AK13 run on β-PbO (space group Pbcm, No. 57), +1% strain applied along the [010] axis finished: theoretical smallest direct gap = 3.233 eV [experiment: unstrained PbO (P4/nmm): smallest direct gap 2.84 eV (300 K, optical absorption)]
HSE run on Ag2HgSnS2Se2 (space group Amm2) (remark: doubtful) finished: median energy of the optical transitions = 4.611 eV
r2SCAN+D3(BJ) run on CBr₃F₃Ge (space group C2/m, No. 12), fixed CCl₃F₃Ge cell finished: hole mass (harmonic mean over directions) = 1.770 m_e
r²SCAN run on PtPd₆Cu (space group P4/mmm, No. 123) finished: density of states within about 0.2 eV of the Fermi level = 1.632 states/eV per atom
mBEEF run on MgAg₂SiSe₄ (space group I4̄2m, No. 121) finished: hole mass (harmonic mean over directions) = 0.898 m_e
MACE-MPA-0 (machine-learned potential) run on Hf2VRu (space group P4/mmm), on the lattice of Hf2TaRu finished: shear modulus (Hill average) = 48.68 GPa, Young's modulus (Hill average) = 126.4 GPa, elastic constant C11 = 217.3 GPa, elastic constant C12 = 51.30 GPa, elastic constant C13 = 70.99 GPa, elastic constant C33 = 135.5 GPa
OFR2 run on MnNiCd₆ (space group I4/mmm, No. 139), at p = 12 GPa finished: density of states within about 0.4 eV of the Fermi level = 0.402 states/eV per atom, largest spin moment on one atom = 3.286 μB
SOGGA run on AlC₄O₂F₂ (space group P1̄, No. 2), fixed TlC₄O₂F₂ cell finished: theoretical band gap = 0.00 eV